Calculated properties

When NaScAg2Cl6 (space group R3) is calculated with DFT (r2SCAN) (remark: without LO-TO splitting), the highest phonon wavenumber at q = 0 (without LO–TO splitting) is 284 cm-1. We ran hybrid DFT (HSE06) on Mo2SnC (space group P-6m2) and found that its K0 is 214 GPa. We ran DD-RSH-CAM on Rb2Ca2AsSb (space group P4mm) and found that its calculated energy gap is 2.5 eV. We ran DFT-PBEsol on L12 Cu3Ag and found that its room-temperature resistivity is 3 μΩ cm. When Co4CuAgAl2 (space group Cmmm) is calculated with DFT (LDA), the N(E) within ~0.2 eV of EF is 1.503 states/eV per atom, the spin polarisation in the vicinity of the Fermi level is -74.02 % and the maximum site-projected spin moment is 1.025 Bohr magnetons. When Cd4Zn2Se3STe2 (space group C2) is calculated with r2SCAN+D4, the CBM effective mass is 0.11 m0. When B2 VRu (space group Pm-3m) (+1.5% biaxial strain in the (110) plane) is calculated with r2SCAN+rVV10, the volume is 13 A^3/atom. In the lab, unstrained VRu (Pm-3m) shows a volume of 13.37 Å³/atom (diffraction). When stannite-type Cu2ZnSiTe4 is calculated with DFT (r2SCAN), the theoretical density is 5.708 g/cm3, the mean NN distance is 2.570 Å, the a is 5.978 Å, the c lattice constant is 11.90 Å and the ⟨d⟩ from the Si site to its 4 NNs is 2.560 Å. As measured, Cu2ZnSiTe4 (I-42m) has a density of 5.77 g/cm³ (stannite, 300 K, X-ray) and a = 5.98, c = 11.78 Å (tetragonal). When CaZnSi2N4 (space group I-4) is calculated with AFQMC, the cohesive energy Ec is 5.121 eV per atom. We ran hybrid DFT (HSE06) on Hf2BiN (space group P6_3/mmc) and found that its formation enthalpy is -0.8 eV per atom. We ran DFT (r2SCAN) on YScSe2 (space group Cm) and found that its N(E) within ~0.4 eV of EF is 0.435 states/eV per atom. We ran PET-MAD-S 1.6 (machine-learned potential) on BaMoN2 (space group P4/nmm) and found that its formation enthalpy is -0.8 eV per atom. We ran HSE06+D3(BJ) on BiN2F5 (space group Immm) (+2.4% shear, axes [010] and [100]) and found that its min. optical phonon freq. at Γ (imag. as negative) is 38.05 cm-1. When ZrPt2In (space group Pmmm) is calculated with DFT-PBEsol, the formation enthalpy is -0.8 eV per atom. When SeICl (space group P1) is calculated with GW (G₀W₀@r2SCAN), the calculated energy gap is 2.3 eV. When Zn5S3SeTe (space group R3m) (ε_biax = -1.5% in the (10-10) plane) is calculated with PET-OMat-S (machine-learned potential) (remark: without LO-TO splitting), the highest phonon wavenumber at q = 0 (without LO–TO splitting) is 327 cm-1.